Simulation summary

Experimentally, Sn (I41/amd) has a volume of 27.06 Å³/atom (298 K, diffraction). At the DFT-PBEsol level, Sn [Pm-3m] shows an atomic volume of 27.9 Å^3/atom.